Simulation summary

GaZn2 in I4/mmm, #139, with the lattice vectors of GaAl2
functional: PBE+D3
density of states within about 0.2 eV of the Fermi level: 0.316 states/eV per atom

InGaAlN3 in Cm, +2.4% biaxial strain in the (010) plane, other dimensions held
functional: PET-OMat-S (machine-learned potential)
energy relative to the unstrained cell: 16.64 meV/atom
mean in-plane stress, positive in tension: 8.213 GPa

HfPtS4 in P2/m
functional: r2SCAN+D3(BJ)
hole mass (harmonic mean over directions): 0.666 m_e

indium monoselenide (InSe) in I4/mcm, #140, with the lattice vectors of InTe
functional: GGA-PBE
lowest optical phonon at the zone centre (negative if imaginary): -39.11 cm⁻¹

BaSe in Fm-3m, on the lattice of BaTe
functional: GGA-PBE
Poisson's ratio (Hill average): 0.150
longitudinal speed of sound in a polycrystal: 2.842 km/s
transverse speed of sound in a polycrystal: 1.824 km/s
elastic Debye temperature: 168.3 K

ordered GaP0.5Sb0.5 in R3m, #160
functional: GGA-PBE
density of states within about 0.2 eV of the Fermi level: 0.049 states/eV per atom

ordered Ga0.75In0.125Al0.125N in P-42m, #111
functional: DFT-LDA
calculated band gap: 1.57 eV

MgFeAs2O7 in C2
functional: r2SCAN meta-GGA
largest spin moment on one atom: 3.670 μB

Ca2Mg4AsBi3 in Cm, #8
functional: GGA-PBE
volume: 28.9 Å³ per atom

manganese phosphorus trisulfide (MnPS3) in C2/m, #12, +2% isotropic strain within the (001) plane
functional: DFT-LDA
largest spin moment on one atom: 3.896 μB
energy relative to the unstrained cell: 5.983 meV/atom
mean in-plane stress, positive in tension: 2.779 GPa
lab value: unstrained MnPS3 (monoclinic layered, antiferromagnetic, C2/m): ordered moment = 4.43 μB (for Mn, neutron powder diffraction)

CaMnO2 in C2/m, #12, under biaxial strain of -2.4% in the (001) plane, other dimensions fixed
functional: GGA-PBE
remark: doubtful
hole mass (harmonic mean over directions): 1.295 m_e

InAl5N6 in Cm, #8, +1.2% isotropic strain within the (100) plane
functional: r2SCAN meta-GGA
mean electron effective mass: 0.29 electron masses